Simulation summary

Formula, Symmetry, observed, Functional, Result
lithium iron palladium fluoride LiFePdF6, "P-42_1m, no. 113", -, r2SCAN+U, energy of formation -2.33 eV per atom
lithium vanadyl phosphate, "Cmme, no. 67", -, r2SCAN+U, computed band gap 2.25 eV
vanadium chromium boride VCr2B2, "Cmmm, no. 65", -, r²SCAN, net moment 0.00 μB per atom
LaVO2N, "P2_12_12_1, no. 19", -, r²SCAN, volume 11.9 Å³ per atom
iron vanadium tungsten oxide FeVWO7, "R3, no. 146", -, r2SCAN+U, density 3.73 g/cm³; energy above competing phases 54 meV/atom
Ca3B2O4F4, "C2, no. 5", -, HSE, computed band gap 7.44 eV
intermetallic Sc2HfFe6, "Imma, no. 74", -, r²SCAN, computed band gap 0.00 eV
calcium iron oxide Ca7Fe2O10, "P-3m1, no. 164", -, r2SCAN+U, volume 13.3 Å³ per atom
lithium manganese arsenide LiMn2As2, "Immm, no. 71", -, r²SCAN, net moment 0.00 μB per atom
KAl(CO3)2, "R-3, no. 148", -, "PBEsol, Reuss's bound at 300 K", Reuss bulk modulus at 300 K by PBEsol 49.6 GPa
TaV2AsO8, "Imm2, no. 44", -, r²SCAN, energy of formation -2.42 eV per atom
barium magnesium molybdenum oxide Ba2MgMoO6, "R-3m, no. 166", "Ba2MgMoO6 (Fm-3m): band gap = 2.7 eV (powder, diffuse reflectance)", r2SCAN+rVV10, computed least direct gap 2.65 eV